Formula, Symmetry, Case, Theory, Remark, Result, experiment
FeGe2, P4/mmm, spins alternating (100) planes, HSE06, -, magnetic moment 0.00 μB/atom, -
U₂N₂Te, "P-3m1, trigonal", -, PBEsol+SOC, doubtful, magnetic moment 0.47 μB/atom, -
titanite-type CaGe₂O₅, "C2/c, monoclinic", external pressure of 8 GPa, MACE-MPA-0 (machine-learned potential), -, volume 11.2 Å³/atom, CaGe2O5 (P1) at ambient pressure: volume 11.28 Å³/atom (diffraction)
D1a WNi₄, -, -, HSE06, -, formation energy 0.06 eV/atom, -
Sr₃CuPtO₆ (strontium copper platinum oxide), "C2/c, monoclinic", -, HSE06, -, largest spin moment on one atom 0.679 μB, -
Ba₂PbWO₆ (barium lead tungsten oxide), "C2/m, monoclinic", -, WC, doubtful: it includes the strain energy of another functional's geometry, formation energy -2.38 eV/atom, -
scotlandite (PbSO₃), -, -, r²SCAN, -, lattice constant a 4.506 Å; lattice constant b 5.341 Å; lattice constant c 6.352 Å; density 6.490 g/cm³; mean distance to the nearest neighbour 1.742 Å; β of the conventional cell 106.0 °, "a = 4.505, b = 5.333, c = 6.405 Å (X-ray diffraction, on the paper's own axes), density 6.44 g/cm³ (scotlandite, monoclinic, calculated from X-ray cell)"
C2H2N2O, Pnma, at 1 GPa, HSE06+D3, -, lattice constant a 8.367 Å; lattice constant c 7.019 Å; density 1.557 g/cm³; mean distance to the nearest neighbour 1.117 Å; shortest distance from C to its first shell of neighbours 1.150 Å; longest distance from C to its first shell of neighbours 1.474 Å, "C2H2N2O (Pnma): a = 8.519, b = 5.427, c = 7.235 Å (single crystal, 293 K, single-crystal X-ray diffraction, on the paper's own axes)"